First-principles data

Formula  Space group  expt.  Theory  Volume [Å³ per atom]
orthorhombic AsKMn4S3  Amm2  -  r2SCANh  26.3
rhombohedral AsLi3Se3  R3c  -  r2SCAN  21.9
rhombohedral AlAuHf  R3m  -  r2SCAN  18.7
Ti2RuOs3Ge2  Cmmm  -  r2SCAN  14.0
orthorhombic lithium orthogermanate (Li4GeO4)  Cmcm  volume 9.60 Å³/atom (diffraction)  PBEsol  9.6
orthorhombic FePV  Pnma  -  r2SCAN  11.3
monoclinic bismuth metasilicate (Bi2SiO5)  C2/c  -  r2SCAN  15.4
orthorhombic CuIrS2  Pnma  -  r2SCAN  16.1